First-principles data

Calculations on the (10-11) face of ilmenite-type NbNaO3 in R-3 (slab thickness = 17.9 Å) with WC (remark: doubtful: it includes the strain energy of another functional's geometry) yield a surface energy of 0.71 J/m².

With RPBE+D3, we obtain for the (1 1 1) face of cubic AgAl3 in Pm-3m (slab thickness = 9.4 Å) (remark: doubtful: it includes the strain energy of another functional's geometry) a surface energy of 0.88 J/m².

With PET-OMAD-S+D3(BJ) (machine-learned potential), we obtain for trigonal MoZrTeO8 in P3m1 a volume of 16.5 Å³ per atom.

Calculations on a cadmium atom occupying a gallium lattice site in tetragonal MoGa2O6 in P4_2/mnm (on 1 of 8 sublattice sites) with PBEsol0 yield a calculated gap between filled and empty levels of 1.739 eV, a net spin moment of the cell of 1 μB and a largest spin moment on one atom of 0.683 μB.

With PBE, we obtain for the (11-20) face of rhombohedral Al4GaSb5 in R3m (slab thickness = 8.8 Å) a surface energy of 0.52 J/m².

Calculations on cubic Si4Ge3C in P-43m with PBEsol yield a bulk modulus of 100 GPa.

With PBEsol, we obtain for orthorhombic Ta2B in Pbcn a volume of 14.5 Å³ per atom. Experimentally, Ta2B (I4/mcm) has a volume of 13.56 Å³/atom (diffraction).

Calculations on tetragonal Bi2O2S in I4/mmm with SCAN yield a calculated smallest direct gap of 1.824 eV.

Calculations on the (1 0 0) face of ε-InAu3 (slab thickness = 7.1 Å) with PBEsol yield a mean distance to the nearest neighbour of 2.907 Å, a distance between the film's outermost nuclei of 5.051 Å and a shortest distance between two atoms of 2.871 Å.

Calculations on an oxygen atom occupying a phosphorus lattice site in a sheet of BP (on 1 of 16 sublattice sites) with PBEsol yield an electron affinity of 4.16 eV.

Calculations on an iron atom occupying a nickel lattice site in monoclinic NiPt2CoSi4 in Pm (on 1 of 4 sublattice sites) with r2SCAN yield a density of states within about 0.4 eV of the Fermi level of 0.240 states/eV per atom.

With PBEsol, we obtain for orthorhombic SnNiAg2 in Pmn2_1 a calculated band gap of 0.00 eV.